Calculations on Ni2TaTiSi4 (No. 10) with DFT-PBE yield a DOS near EF (about ±0.2 eV) of 0.526 states/eV per atom.
Calculations on MoVHfN3 (No. 156) (at 4.5 GPa) with DFT-PBE yield a cell parameter a of 3.179 angstrom, a unit cell dimension c of 7.117 angstrom, a crystallographic density Dx of 9.796 g cm⁻³ and a mean NN distance of 2.085 angstrom.
With MACE-MPA-0 (machine-learned potential), we obtain for LiC (No. 194) a relative energy vs. the Immm polymorph of 2077 meV/atom.
With HSE06@PBE, we obtain for Sr2SeSO2 (No. 9) (+1% biaxial strain in the (001) plane) a computed band gap of 2.4 eV.
Calculations on ZnCdO2 (No. 8) (Cm order with 44% unlike pairs) with PET-OMAD-S (machine-learned potential) yield a V/N of 14 A^3/atom.
With GW (G0W0 from LDA), we obtain for SnLi2N2 (No. 164) (+1.5% uniaxial strain along [0001], other dimensions held) a computed minimum vertical band gap of 3.204 eV.
Calculations on FeB-type ZrSi (+1.5% biaxial strain in the (010) plane) with optB88-vdW yield a DOS near EF (about ±0.2 eV) of 0.282 states/eV per atom.
With mBJ, we obtain for Al2Y5LaO12 (No. 8) (+3.38% shear strain between [001] and [010]) (remark: doubtful) a harmonic mean of the directional hole effective masses of 2.304 m₀.
With TPSS, we obtain for PbSiGe2 (No. 25) (+1.6% uniaxial strain along [100]) a computed band gap of 0.0 eV.
Experimentally, unstrained MgCr2O4 (I41/amd) has a volume of 10.31 Å³/atom (diffraction). Calculations on MgCr2O4 (I41/amd) (+2% biaxial strain in the (001) plane) with DFT (r2SCAN) yield a V/N of 10 A^3/atom.
Calculations on PbGe2Te3 (P-3m1) (+1% biaxial strain in the (0001) plane, other dimensions held) with DFT-PBE yield an E_strain of 1.730 meV/atom and a mean in-plane stress (negative in compression) of 0.980 GPa.
With RPBE, we obtain for Zn3O4 (No. 227) (-1.2% biaxial strain in the (111) plane) a DOS near EF (about ±0.4 eV) of 0.861 states/eV per atom, an E_strain of 2.214 meV/atom and a mean in-plane stress (negative in compression) of -2.769 GPa.
When AgCl (Fm-3m) is measured, the electron mass is 0.43 m_e (polaron). With PBE+D3, we obtain for rock salt AgCl an electron effective mass of 0.27 m₀.
Calculations on InScN2 (No. 166) (+0.8% biaxial strain in the (0001) plane) with PW91 yield a V/N of 13 A^3/atom.
Calculations on TaScAs2I2 (No. 6) (at 1 GPa) with DFT (LDA) yield a computed minimum vertical band gap of 0.724 eV.
With DFT-PBEsol, we obtain for PbCs2Se3 (No. 12) (at 1.5 GPa) a computed band gap of 0.4 eV.
Calculations on lacunar spinel AlMo4S8 (No. 216) with MACE-MPA-0 (machine-learned potential) yield an E_form of -0.8 eV atom⁻¹.
Calculations on zinc blende HfC with DFT-PBE yield a V/N of 16 A^3/atom.
Calculations on HfPbN2 (No. 156) with PBE+D3(BJ) (remark: without LO-TO splitting) yield a highest Γ-point phonon frequency of 715 cm-1.
Calculations on MnNi2Ge (No. 225) (on the lattice of Ni2MnSn) with CHGNet 0.3.0 (machine-learned potential) (remark: without LO-TO splitting) yield a highest Γ-point phonon frequency of 108 cm-1.
Calculations on Al12Mo2NbTa (No. 47) (-2.4% uniaxial strain along [100]) with MACE-MPA-0 (machine-learned potential) yield a V/N of 15 A^3/atom.
Calculations on hexagonal MnLiBO3 with PBE+U yield a largest atomic spin magnetic moment of 4.620 Bohr magnetons.
Calculations on TaTiSi2 (Cmmm) with vdW-DF-cx yield a computed band gap of 0.0 eV.
Calculations on Sb2STe2 (R3m) with PBE+D3(BJ) yield a V/N of 28 A^3/atom.